[r²SCAN+D3(BJ)] AsI2PTe2 (space group Pm, #6): average volume per atom = 30.9 Å^3/atom
[PET-OMAD-S (machine-learned potential)] Mg2STe (space group P3m1, #156), +0.75% isotropic strain within the (0001) plane: average volume per atom = 27.7 Å^3/atom
[DFT-LDA] Mg2O5Zn3 (space group I-4m2, #119), at a pressure of 3 GPa: average volume per atom = 11.3 Å^3/atom
[r²SCAN-L] C6Mo3Si2Ti (space group P3m1, #156), uniaxially strained by -0.75% along [0001]: average volume per atom = 12.0 Å^3/atom
[HSE06 hybrid DFT] Au3BaSi (space group R3m, #160): average volume per atom = 23.4 Å^3/atom
[r2SCAN meta-GGA] titanium diantimonide (TiSb2) (space group I4/mmm, #139): average volume per atom = 21.3 Å^3/atom; vs experiment: TiSb2 (I4/mcm): volume = 21.42 Å³/atom (293 K, diffraction)
[HSE06 hybrid DFT] BrCl5Fr2Mn2 (space group Amm2, #38), uniaxially strained by +2.4% along [100] (remark: not the ground state): average volume per atom = 32.5 Å^3/atom
[SevenNet-l3i5+D3(BJ) (machine-learned potential)] Br2I3InK4 (space group C2/m, #12), uniaxially strained by +3% along [010]: average volume per atom = 40.6 Å^3/atom